Computed values

Formula	Symmetry	Case	measured	Method	Remark	Result
ZrN (zirconium(III) nitride)	#194	-	ZrN (Fm-3m): formation enthalpy -87 kcal/mol (298 K)	LDA	-	ΔH<sub>f</sub> -2.15 eV/atom
Cd2SSe	R3m	P substituting for Se, 1 in 7	-	PBE	-	energy of substitution 2.12 eV
hafnium phosphide Hf<sub>3</sub>P<sub>2</sub>	#62	W<sub>Hf</sub> center (site 1 of 3), 1 out of 24	-	optB86b-vdW	-	mean density of states in a window of roughly ±0.4 eV centred on E<sub>F</sub> 0.461 states/eV per atom
B20 manganese silicide	-	Zn<sub>Si</sub> center, Zn doping level: 25%	-	r2SCAN	-	mean density of states in a window of roughly ±0.4 eV centred on E<sub>F</sub> 0.452 states/eV per atom; spin polarisation of the electronic states near the Fermi level -46.55 %; net spin magnetisation per cell 10.23 μ_B; largest local spin magnetic moment μ<sub>spin</sub> 2.799 μ_B
GeSb<sub>2</sub>S<sub>2</sub>Te<sub>2</sub>	#160	neutral V<sub>Sb</sub> center (site 1 of 2), 28-atom simulation cell	-	rev-vdW-DF2	-	average outward displacement of the defect's nearest neighbors 0.083 Å; largest host-atom relaxation distance 0.287 Å
potassium gold antimonide K<sub>3</sub>Au<sub>3</sub>Sb<sub>2</sub>	#166	-	a = 6.198, c = 21.52 Å (diffraction)	PBE	-	lattice parameter a 6.385 Å; lattice parameter c 21.82 Å
scandium palladium antimonide ScPdSb	#44	at a (110) biaxial strain of +0.75%, indices referred to the ordered structure's axes	unstrained ScPdSb (F-43m): band gap 0.23 eV	HSEsol	-	calculated largest gap near E<sub>F</sub> 0.430 eV; calculated E<sub>gap</sub> (HOMO-LUMO) 0.430 eV
ferroelectric orthorhombic hafnium(IV) oxide(100)	-	10.4 Å thick film	-	HSE06@PBE	doubtful: a label or description may not fit the structure that was computed	E<sub>vac</sub> − E<sub>VBM</sub> 8.41 eV
InAl3O6	R3	-	-	PBEsol	-	lattice parameter a 4.974 Å; lattice parameter c 13.35 Å
TiOBr (titanium(III) oxybromide)	#59	two-dimensional crystal, layer number N = 1	-	rev-vdW-DF2	-	work function 5.07 eV
rutile MoO2	P42/mnm	(001) surface, 5.4 Å film	-	r2SCAN	-	avg. NN distance r<sub>NN</sub> 1.896 Å; distance between the top and bottom atomic planes of the slab 4.077 Å; minimum atomic pair distance r<sub>min</sub> 1.877 Å
GeSi<sub>2</sub>N<sub>4</sub>(010)	#11	7.5 Å thick film	-	HSE06@PBE	-	conduction band minimum below the vacuum level 4.62 eV
wurtzite GeC	P63mc	-	-	AM05	-	calculated lowest direct band-gap energy E<sub>dir</sub> 2.822 eV
intermetallic Al<sub>2</sub>Cu(11-20)	#164	5.7 Å thick film	-	r2SCAN	-	work function 4.48 eV
SbAsO<sub>4</sub>	#11	two-dimensional crystal, 2-layer stack	-	HSE06@PBE	-	calculated lowest direct band-gap energy E<sub>dir</sub> 4.813 eV
HfTiSi6O16	C2	-	-	PBEsol	-	mean separation ⟨d⟩ between titanium and its 4 closest neighbors 1.800 Å; mean separation ⟨d⟩ between hafnium and its 4 closest neighbors 1.934 Å
In<sub>3</sub>Ga<sub>3</sub>Se<sub>2</sub>Te<sub>4</sub>	#8	Sb<sub>Te</sub> center (site 2 of 4), 1 out of 12	-	PET-OMAD-S+D3(BJ) (machine-learned potential)	-	energy of substitution 0.78 eV
Ba<sub>2</sub>ZnGe<sub>2</sub>O<sub>7</sub>	#113	neutral V<sub>O</sub> center (next to 1 Ge), vs. pure elements, 24 atoms/cell	-	r2SCAN	-	defect formation energy 3.62 eV
epsilon-gallium monotelluride	#187	two-dimensional crystal, 2-layer stack	GaTe (P63/mmc): smallest direct gap 1.45 eV (film, optical transmission)	LDA	-	calculated lowest direct band-gap energy E<sub>dir</sub> 1.285 eV
scandium aluminum gallium nitride Sc<sub>3</sub>AlGa<sub>2</sub>N<sub>6</sub>	#12	-	-	PBEsol	-	m<sub>h</sub>* (harmonic average over directions) 0.582 m₀
NaScZn4N4	P2/m	neutral Zn vacancy (4-fold site), 30-atom cell	-	HSEsol	doubtful: the moment doesn't fit the electron count, so bands are partly filled on this k-mesh	calculated largest gap near E<sub>F</sub> 1.060 eV; calculated E<sub>gap</sub> (HOMO-LUMO) 0.000 eV; net spin magnetisation per cell 1.252 μ_B; largest local spin magnetic moment μ<sub>spin</sub> 0.458 μ_B
Cs<sub>2</sub>AgInBrCl<sub>5</sub>	#107	-	-	MACE-MPA-0 (machine-learned potential)	-	ΔH<sub>f</sub> -1.47 eV/atom
CuP<sub>2</sub> (copper diphosphide)	#14	-	band gap 1.51 eV (optical absorption edge at room temperature)	r2SCAN	-	calculated largest gap near E<sub>F</sub> 1.034 eV; calculated E<sub>gap</sub> (HOMO-LUMO) 1.034 eV
intermetallic Ni<sub>2</sub>Cu<sub>3</sub>Al<sub>5</sub>(110)	#123	8.3 Å thick film	-	SevenNet-0 (machine-learned potential)	-	surface formation energy 0.96 J/m²
ordered Sn<sub>0.5</sub>Si<sub>0.5</sub>(100)	#51	6.4 Å thick hydrogen-passivated film	-	PBE	-	γ (relative to bulk and molecular H<sub>2</sub>) 0.244 J/m²
corundum-type dititanium trioxide	#167	-	volume 10.53 Å³/atom (diffraction)	PBEsol	-	V/N 10.2 Å^3/atom
InGaSbBi	R3m	(11-20) surface, 4.5 Å film	-	LDA	-	E<sub>vac</sub> − E<sub>VBM</sub> 4.68 eV
ordered In<sub>0.5</sub>Al<sub>0.5</sub>As<sub>0.5</sub>Sb<sub>0.25</sub>P<sub>0.25</sub>	#6	Si<sub>As</sub> center (site 2 of 2), Si doping level: 12.5%	-	PW91	-	calculated largest gap near E<sub>F</sub> 0.232 eV; calculated E<sub>gap</sub> (HOMO-LUMO) 0.000 eV
sodium lanthanum cadmium phosphide NaLaCd<sub>4</sub>P<sub>4</sub>	#10	-	-	LDA	doubtful: it includes the strain energy of another functional's geometry	ΔH<sub>f</sub> -0.47 eV/atom
gold lead phosphide Au<sub>2</sub>PbP<sub>2</sub>	#63	Sb<sub>Pb</sub> center, 1 out of 6	-	PBEsol	-	lattice parameter a 3.231 Å; lattice constant b 11.35 Å; lattice parameter c 11.20 Å; average bond length at the dopant site (9 nearest neighbors) 3.133 Å; ΔV/V (per-atom volumes) -0.286 %
InAlN2	P3m1	Zn substituting for In (site 2 of 3), 16.7% Zn	-	PBEsol	-	calculated E<sub>gap</sub> (HOMO-LUMO) 0.000 eV
ordered NiGa<sub>0.5</sub>Al<sub>0.5</sub>	#123	Si<sub>Ga</sub> center, Si doping level: 25%	-	PBEsol	-	mean density of states in a window of roughly ±0.4 eV centred on E<sub>F</sub> 0.410 states/eV per atom